Computed values

Within SevenNet-0 (machine-learned potential), monoclinic SnGeSb4S8 in Cm is found to have a lowest optical phonon at the zone centre (negative if imaginary) of -147.2 cm⁻¹.
tetragonal Pb6SnSe7 in I4/mmm (-1% uniaxial strain along [001]) was studied in GFN1-xTB (tight binding), where its energy relative to the unstrained cell equals 2.327 meV/atom and its uniaxial stress, positive in tension equals -2.993 GPa.
Within LDA, rhombohedral CoNiAl4 in R-3m is found to have a density of 4.324 g/cm³, a mean distance to the nearest neighbour of 2.403 Å, a lattice constant a of 3.936 Å, a lattice constant c of 19.37 Å and a mean distance from the Al site to its first shell of neighbours of 2.568 Å.
Within PET-OMat-S (machine-learned potential), Ir5Pd3Pb2Ge2 in Pmm2 (at 4.5 GPa) is found to have a volume of 16.2 Å³/atom.
When Li2SiO3 (Cmc21) is measured, a = 9.36, b = 5.395, c = 4.675 Å (diffraction, on the paper's own axes). When unstrained Li2SiO3 (Cmc21) is measured, the density is 2.52 g/cm³ (298 K). orthorhombic Li2SiO3 (lithium metasilicate) in Cmc21 (-3.6% biaxial strain in the (001) plane) was studied in r2SCAN, where its lattice constant a equals 9.022 Å, its lattice constant b equals 5.165 Å, its lattice constant c equals 4.760 Å, its density equals 2.694 g/cm³, its mean distance to the nearest neighbour equals 1.694 Å and its shortest distance from O to its first shell of neighbours equals 1.587 Å.
trigonal CaMg2Sb2 in P-3m1 (+2.4% biaxial strain in the (10-10) plane, other dimensions held) was studied in PBEsol, where its mean distance to the nearest neighbour equals 2.939 Å, its shortest distance from Ca to its first shell of neighbours equals 3.261 Å and its longest distance from Ca to its first shell of neighbours equals 3.304 Å.
monoclinic AlSc4InN6 in C2/m was studied in PBEsol, where its hole mass (harmonic mean over directions) equals 0.491 m_e.
Within PW91, tetragonal Na4Cl3Br in I4/mmm is found to have an electron effective mass of 0.38 m_e.
In the lab, HfO2 (P21/c) shows a band gap of 6.0 eV (monoclinic, approximate). Within HSE06@PBE, m-hafnium oxide is found to have a calculated band gap of 5.91 eV.
monoclinic HfZrS4 in P2/m (+2.25% shear strain between [010] and [100]) was studied in PBE+D3(BJ), where its lowest optical phonon at the zone centre (negative if imaginary) equals 64.19 cm⁻¹.
Within PET-OMAD-S (machine-learned potential), rhombohedral Zn2SnSiO6 in R3 is found to have a volume of 10.2 Å³/atom.
ZrHfS2Se2 in P-3m1 was studied in PBE+D3(BJ), where its formation energy equals -1.51 eV/atom.
Within PBEsol, monoclinic Si2GeN4 in P21/m (+2.4% biaxial strain in the (100) plane) (remark: doubtful) is found to have an energy relative to the unstrained cell of 16.49 meV/atom.
orthorhombic CsCuCl2 in Cmcm was studied in TPSS, where its electron effective mass equals 0.36 m_e.
A 2D sheet of CuCl2 (copper(II) chloride) (+3% uniaxial strain in its plane, at right angles to a shortest lattice vector, other dimensions held) was studied in SevenNet-0 (machine-learned potential), where its energy relative to the unstrained cell equals 0.732 meV/atom and its uniaxial stress, positive in tension equals 0.192 N/m.
tetragonal CoCu2Al in P4mm was studied in WC, where its density of states within about 0.2 eV of the Fermi level equals 0.500 states/eV per atom, its mean Fermi velocity equals 3.672 10⁵ m/s, its spin polarisation near the Fermi level equals 12.29 % and its largest spin moment on one atom equals 0.241 μB.
ZnHgSeTe in P3m1 was studied in PET-OMat-S (machine-learned potential), where its bulk modulus equals 41 GPa.
Within PBEsol, LaH2F in P6/mmm is found to have a shear modulus (Hill average) of 22.48 GPa, a Young's modulus (Hill average) of 59.94 GPa, an elastic constant C11 of 108.4 GPa, an elastic constant C12 of 32.08 GPa and an elastic constant C13 of 9.13 GPa.
Within PBE, monoclinic Te2P2O9 in Cc (+1% uniaxial strain along [100]) (remark: doubtful) is found to have an electron effective mass of 2.22 m_e.
trigonal Cd2HgS2Se in P3m1 (at 2 GPa) was studied in PBE (remark: doubtful: the gap is so narrow that the bands may be inverted), where its electron effective mass equals 0.04 m_e.
Within AM05, cubic SrBaRu2O6 in Fm-3m (remark: doubtful) is found to have a volume of 12.4 Å³/atom.
Within PBEsol0, trigonal BiSb5Te6 in P3m1 (remark: doubtful: the step to a band edge, which was taken from another method's bands, may not hold here) is found to have a calculated smallest direct gap of 0.638 eV.
Within PBEsol, monoclinic Li2CdGeO4 in C2/m is found to have a calculated smallest direct gap of 2.176 eV.
Within PBE, hexagonal CoAg2Cu in P-6m2 (+1% biaxial strain in the (0001) plane) is found to have a density of states within about 0.2 eV of the Fermi level of 0.706 states/eV per atom, a mean Fermi velocity of 4.392 10⁵ m/s, a spin polarisation near the Fermi level of -55.27 %, a largest spin moment on one atom of 1.819 μB, an energy relative to the unstrained cell of 1.777 meV/atom and a mean in-plane stress, positive in tension of 2.206 GPa.